Simulation summary

Compound & Space group & System & Theory & Average volume per atom [A^3/atom] & lab value \\
\hline
LaAg5Se4 & C2/m & - & r²SCAN-L & 24.9 & - \\
CdLaAu2Zn2 & P-3m1 & +1.5% uniaxial strain along [11-20] & HSE & 21.1 & - \\
Co6HfZrTiSi6 & Fmm2 & - & PET-OMat-S (machine-learned potential) & 13.3 & - \\
Pt2PdNiSi4 & Pm & - & MACE-MPA-0 (machine-learned potential) & 14.4 & - \\
CoPt & P-3m1 & +1% biaxial strain in the (0001) plane & GGA-PBEsol & 13.2 & unstrained CoPt (P4/mmm): volume = 13.34 Å³/atom (diffraction) \\
Ca7Bi3O2 & I4/mmm & - & MS-PBEl & 26.4 & - \\
LaSiO & R-3m & - & HSE & 20.0 & - \\
Ga6AlN3As4 & Imm2 & - & GGA-PBEsol & 17.2 & - \\
C24H18N6 & P-1 & at 1 GPa & HSE06+D3 & 9.2 & C24H18N6 (P-1) at ambient pressure: volume = 10.20 Å³/atom (298 K, diffraction) \\
SrPb3Ti4O12 & Amm2 & - & MACE-MPA-0+D3(BJ) (machine-learned potential) & 12.6 & - \\
Fe2Ni9As & P4/mmm & at 5 GPa & MACE-MPA-0 (machine-learned potential) & 11.1 & - \\
VCu8 & I4/mmm & - & GGA-PBEsol & 11.7 & - \\
C4H12F4O2Se2Sn2 & P-1 & at 8 GPa & r²SCAN+D3(BJ) & 9.0 & - \\
Na3TaSe3Te & Cmc2_1 & - & PET-OMat-S (machine-learned potential) & 28.5 & - \\
TiV4Mo & F-43m & - & PET-OMat-S (machine-learned potential) & 14.5 & - \\
Pt2MoTeSe5 & Cm & - & optPBE-vdW & 23.8 & - \\
Sc4BiS3 & I4/mmm & -1% uniaxial strain along [110] & PET-OMAD-S (machine-learned potential) & 19.5 & - \\
TiRuPt2Si5 & P3m1 & +1.5% uniaxial strain along [0001] & GGA-PBEsol & 15.9 & - \\
Ti3Sn & Pm-3m & +1.2% biaxial strain in the (110) plane & GGA-PBEsol & 17.7 & - \\
Mg4ZnSeTe4 & Cm & +2.25% biaxial strain in the (001) plane & HSE & 31.8 & - \\
Ga5Al3Se7S & P3m1 & at 1 GPa & HSE06+D3 & 23.8 & - \\
Ta4Pd & I4/m & at 10 GPa & BEEF-vdW & 17.0 & - \\
ScAl6BN8 & P3m1 & - & SevenNet-l3i5 (machine-learned potential) & 10.6 & - \\
CsRbCd2SbAs & Amm2 & - & GGA-PBEsol & 32.2 & - \\
ordered NiMoSi1.5Ge0.5 & P4mm & - & MACE-MPA-0 (machine-learned potential) & 13.1 & - \\
TaPtGe & Pnma & - & r²SCAN+SOC & 15.9 & - \\
MgZr3C & Pm-3m & - & GGA-PBEsol & 18.8 & - \\
AuTaF6 & P4_2/mcm & - & GGA-PBEsol & 15.1 & - \\
Mg5Zr4 & I4/mmm & -2% biaxial strain in the (110) plane & EAM (force field) & 21.6 & - \\
Cu7Cd & Fm-3m & at 20 GPa & optB88-vdW & 11.6 & - \\
Nb5Mo4 & P-3m1 & - & HSE & 16.6 & - \\
antiperovskite Sc3InN & Pm-3m & at 1.5 GPa & r²SCAN-L & 17.4 & Sc3InN (Pm-3m) at ambient pressure: volume = 17.60 Å³/atom (diffraction) \\